Computed values

compound	symmetry	case	method	remark	result	measured
2H delafossite copper indium oxide (10-12)	-	O-terminated, with CuO beneath	r²SCAN	-	surface energy σ 1.2 J/m^2	-
orthorhombic BaSr2FeO5 (001)	Immm, no. 71	Sr-terminated, with O beneath	r²SCAN	-	perpendicular relaxation of the outermost strontium atoms away from the slab's central plane -0.18 Å	-
β-tin selenide (111)	Cmcm, no. 63	SnSe-terminated, with SnSe beneath, from the bulk band edges	HSE	-	E_vac − E_CBM 4.2 eV	SnSe (orthorhombic (GeS-type, Pnma)): electron affinity 4.03 eV ((100) face, photoemission plus optical absorption)
monoclinic Sr6SeS5	C2/m, no. 12	N at the S position, Wyckoff position 4h (0, 0.17, 0.5)	r²SCAN+rVV10 with HSE06 band edges	-	ZPL position for hole capture by a center of charge -1 1.70 eV; Franck–Condon shift for hole capture at charge -1 0.72 eV; ⟨ħω⟩ (h⁺ capture, initial q = -1) 21 meV; S (Huang–Rhys, lower bound) for h⁺ capture at q = -1 33.8; classical activation barrier to radiationless hole capture at a centre of charge -1 0.33 eV; vertical emission energy for radiative hole capture by the -1 state 0.98 eV	-
rhombohedral InAlSb2	R3m, no. 160	Mg at the In position, under the most favorable growth conditions for the defect	r²SCAN+rVV10 with HSE06 band edges	-	defect formation energy at the valence band maximum (q = 0) 0.70 eV; defect formation energy at the valence band maximum (q = -1) 0.73 eV	-
Heusler Co2ZrSn	-	neutral Zr monovacancy, Zr-rich conditions	r²SCAN	ends as Co on Zr's site beside a vacancy of Co	formation enthalpy 3.3 eV	-
alpha-alumina	R-3c, no. 167	defect pair of Mg at the Al position and Zn at the Al position	HSE	shallow levels aren't counted	maximum stable charge 1 e; most negative thermodynamically stable charge state -2 e	-
trigonal Y2ScN3	P-3m1, no. 164	self-trapped electron polaron	r²SCAN	no self-trapped carrier was found	EST 0.00 eV	-
orthorhombic Au2O(SeO3)2	Pba2, no. 32	Ni at the Au position, equilibrated with the crystal's decomposition phases	r²SCAN+rVV10 with HSE06 band edges	-	defect formation energy E^f for a mid-gap Fermi level 1.46 eV	-
Cu2Cd0.75Mn0.25SnS4	I-42m	random alloy	r²SCAN	-	heat of mixing 0.9 meV/atom; symmetric Margules parameter W 0.039 eV per shared site; density 4.67 g/cm^3; volume in excess of the Vegard's law prediction 0.0 %	-
WSeS	P-3m1	S vacancy, site 2d at 1/3 2/3 0.94	r²SCAN+rVV10 with HSE06 band edges	-	no. of unpaired electrons for defect charge 0 0.00; no. of unpaired electrons for defect charge -1 1; no. of unpaired electrons for defect charge -2 0.00	-
cubic Ru2MnGe (111)	Fm-3m, no. 225	terminated by a half-occupied layer of Ru, with Ge beneath and, on the other side, terminated by a half-occupied layer of Ru, with Mn beneath	r²SCAN	-	γ_avg 2.55 J/m^2; average of the principal surface stresses (mean of both faces, tension positive) 2.2 N/m	-